First-principles data

Formula  Symmetry  Theory  Result  measured
AlB2-type CrB2  P6/mmm  GGA-PBEsol  elastic constant C$_{12}$ 185.4 GPa; elastic constant C$_{13}$ 218.9 GPa; elastic constant C$_{33}$ 227.2 GPa; elastic constant C$_{44}$ 183.6 GPa; largest single-site spin moment (m$_{max}$) 0.556 Bohr magnetons; Poisson's ratio (Voigt–Reuss–Hill average) 0.269  C12 = 117.3 GPa (single crystal, 300 K, rectangular parallelepiped resonance), C13 = 119.7 GPa (single crystal, 300 K, rectangular parallelepiped resonance), C33 = 343.3 GPa (single crystal, 300 K, rectangular parallelepiped resonance), C44 = 143.1 GPa (single crystal, 300 K, rectangular parallelepiped resonance), ordered moment = 0.5 μB (hexagonal C32 (AlB2-type), single crystal, for Cr, neutron scattering), Poisson's ratio = 0.206 (single crystal, 300 K, rectangular parallelepiped resonance)
TiPd$_{2}$Co  P4/mmm  GGA-PBEsol  elastic constant C$_{12}$ 164.3 GPa; elastic constant C$_{13}$ 152.5 GPa; elastic constant C$_{33}$ 321.3 GPa; elastic constant C$_{44}$ 134.1 GPa; largest single-site spin moment (m$_{max}$) 0.960 Bohr magnetons; magneto-crystalline anisotropy energy per atom (positive values indicate an easy axis) -0.013 meV/atom  -
Rh$_{2}$CoPb  I4/mmm  DFT-LDA  elastic constant C$_{12}$ 179.0 GPa; elastic constant C$_{13}$ 190.8 GPa; elastic constant C$_{33}$ 286.7 GPa; elastic constant C$_{44}$ 91.41 GPa; largest single-site spin moment (m$_{max}$) 1.626 Bohr magnetons; magneto-crystalline anisotropy energy per atom (positive values indicate an easy axis) -0.084 meV/atom  -
CoRu2Sb  Fm-3m  GGA-PBEsol  elastic constant C$_{12}$ 196.2 GPa; elastic constant C$_{44}$ 109.8 GPa; largest single-site spin moment (m$_{max}$) 1.819 Bohr magnetons; Poisson's ratio (Voigt–Reuss–Hill average) 0.338; polycrystalline longitudinal elastic wave velocity v$_{l}$ 5.588 km/s; transverse acoustic velocity v$_{T}$ in polycrystalline form 2.764 km/s  -